compound & symmetry & functional & result & observed \\
\hline
Hf9Ru4Ni & P63/mmc & PBE & net magnetic moment μ 0.0 μ_B/atom & - \\
rhombohedral BaTiO3 & R3m & PBEsol+U & volume 13 A^3/atom & volume = 12.84 Å³/atom (diffraction) \\